At the PBEsol level, the (010) surface of InGa3PAs3 in P1 (8.1 Å film) shows a calculated smallest direct gap of 1.278 eV. At the revTPSS level, the (110) surface of MgGeN2 in I-42d (8.3 Å film) shows a calculated smallest direct gap of 1.977 eV. When MgGeN2 (Pna21) is measured, the band gap is 4.28 eV (film, optical transmittance). At the HSE06 level, TlHgCsCl6 in P312, no. 149 shows a calculated smallest direct gap of 3.396 eV. According to HSEsol, Zn2Hg2MgTe5(100) surface in I-4m2, no. 119 (d_slab = 6.7 Å) has a calculated smallest direct gap of 1.651 eV. According to LDA, TlKI2(11-20) surface in R-3m, no. 166 (d_slab = 4.9 Å) has a calculated smallest direct gap of 3.326 eV. At the r²SCAN+D3(BJ)-ATM level, the (100) surface of CsZnInP2 in C2/m (13.3 Å film) shows a calculated smallest direct gap of 1.045 eV. According to HSE06, Sr3NBi in P63/mmc has a calculated smallest direct gap of 0.844 eV. In experiments on Sr3NBi (Pm-3m), the optical gap is 0.89 eV (at an unstated temperature, by diffuse reflectance, on a powder). According to HSE12s, a two-dimensional structure of SnZrSe4 in Cmc21, no. 36 (2-layer slab) has a calculated smallest direct gap of 1.300 eV. At the LDA level, a sheet of TiSnS3Se in Pm (2 layers) shows a calculated smallest direct gap of 0.348 eV. According to rev-vdW-DF2, the (101) surface of Rb2PdBr4Cl2 in I4/mmm (17.6 Å film) has a calculated smallest direct gap of 0.836 eV. According to HSE06, HgCaSrAs2(010) surface in Cmc21, no. 36 (d_slab = 17.0 Å) has a calculated smallest direct gap of 0.713 eV. According to HSE06, MoCaBa2O6 in C2/m, no. 12 has a calculated smallest direct gap of 3.601 eV. According to r²SCAN+SOC, SnAgBaNaSe4(100) surface in I-4, no. 82 (d_slab = 7.4 Å) has a calculated smallest direct gap of 2.023 eV. According to PBEsol, CdGePAs in Cc, no. 9 has a calculated smallest direct gap of 0.234 eV. At the HISS level, Sr2SiO4(100) surface in P21/m, no. 11 (d_slab = 10.4 Å) shows a calculated smallest direct gap of 5.412 eV. According to HSE12s, AuRbTe(11-20) surface in P63/mmc, no. 194 (d_slab = 9.4 Å) has a calculated smallest direct gap of 2.548 eV. At the r²SCAN+D4 level, BeLiAs(11-20) surface in P63mc, no. 186 (d_slab = 9.6 Å) shows a calculated smallest direct gap of 1.196 eV. At the HSE06 level, SnGe3(110) surface in Pmm2, no. 25 (H-terminated 7.1 Å slab) shows a calculated smallest direct gap of 2.386 eV. At the HSE12 level, InAgBaP2(001) surface in C2/m, no. 12 (d_slab = 9.1 Å) shows a calculated smallest direct gap of 1.198 eV. According to HSE12s, Hf3S2Se2Te2 in C2, no. 5 has a calculated smallest direct gap of 1.495 eV. According to PBEsol, GaBiSe3(010) surface in P21/m, no. 11 (d_slab = 7.8 Å) (remark: doubtful: the cells may differ in a second way, such as a distortion that only some of them made, so their differences needn't come from the stated change) has a calculated smallest direct gap of 1.458 eV. According to HISS+SOC, TaLa2LiO6(11-20) surface in R-3, no. 148 (d_slab = 5.7 Å) has a calculated smallest direct gap of 5.800 eV. At the sX-LDA level, the (11-20) surface of SrAuP in P63/mmc (8.6 Å film) shows a calculated smallest direct gap of 0.681 eV. According to HSE06, ScCuSnS3 in Cmc21 has a calculated smallest direct gap of 2.194 eV. At the HSE06 level, the (100) surface of Ga2Al3Sb5 in I-4m2 (6.5 Å film) shows a calculated smallest direct gap of 1.053 eV. According to HSE06, Ra2GeO4(001) surface in I4/mmm, no. 139 (d_slab = 6.7 Å) has a calculated smallest direct gap of 2.884 eV. At the HSE06 level, InAlP2 in I-42d shows a calculated smallest direct gap of 2.365 eV. In the lab, Al0.5In0.5P (alloy, F-43m) shows a smallest direct gap of 2.69 eV (film, 5 K). According to HSE06, Zn2Ba3P4(010) surface in C2/m, no. 12 (d_slab = 4.3 Å) has a calculated smallest direct gap of 0.843 eV. According to r²SCAN+D3(BJ), ZnSrO2(10-10) surface in P3121, no. 152 (d_slab = 11.4 Å) has a calculated smallest direct gap of 2.534 eV. Experiment gives ZnSrO2 (Pnma) a band gap of 3.95 eV (nanostructure, optical absorption edge). At the HSE06 level, the (100) surface of CdZn2STe2 in I-4m2 (4.2 Å film) shows a calculated smallest direct gap of 2.437 eV. At the HSE06 level, SnAg2BeS4(100) surface in I-42m, no. 121 (d_slab = 5.2 Å) shows a calculated smallest direct gap of 1.654 eV. According to HSE06, rock-salt RaO(110) surface (d_slab = 10.0 Å) has a calculated smallest direct gap of 2.052 eV.